Simulation summary

formula  space group  case  theory  remark  cell volume per atom [Å³/atom]  observed
ZrTaS2Te2  P3m1  -  vdW-DF2  -  28  -
InN2PbTi4  P-6m2, no. 187  ε_biax = -1.2% in the (0001) plane  MACE-MPA-0 (machine-learned potential)  -  15  -
Hf2MoSe4Te2  P-6m2  -  r²SCAN+rVV10  -  26  -
Na2PbSe4Si  I-42m, no. 121  -  PBEsol  -  26  -
CdO  Fm-3m, no. 225  -  optB86b-vdW  -  13  volume = 12.95 Å³/atom (diffraction)
HfMoN6Zr4  Pm, no. 6  -  r2SCAN  -  12  -
Ba2CaS3  P-3m1, no. 164  -  vdW-DF-cx  -  29  -
ordered Mg0.5Zn0.5Ti2Ag  R-3m, no. 166  -  HSE06  doubtful  17  -
FePSb  Pmn21, no. 31  -  PBEsol  -  16  -
As2W  Cmc21, no. 36  -  PBEsol  -  17  -
HfS8W2  P-3m1, no. 164  -  PET-OMAD-S+D3(BJ) (machine-learned potential)  -  23  -
Bi8Te3  R-3m, no. 166  ε_biax = -1.5% in the (0001) plane  PBEsol  -  34  -
rhombohedral KNbO3  R3m  -  PET-OMAD-S (machine-learned potential)  -  13  KNbO3 (P4mm): volume = 12.98 Å³/atom (diffraction)
NiSi3Zr  Cmmm, no. 65  pressurized to 6 GPa  HSE06  -  14  -
HfSeSi  P4/nmm, no. 129  ε_biax = +1% in the (100) plane  PBEsol  -  18  unstrained HfSeSi (P4/nmm): volume = 18.27 Å³/atom (diffraction)
Ti2Fe2Ir2SnAl  P-4m2  -  HISS  doubtful: the cells may be in different spin or electronic states, so their differences needn't come from the stated change  14  -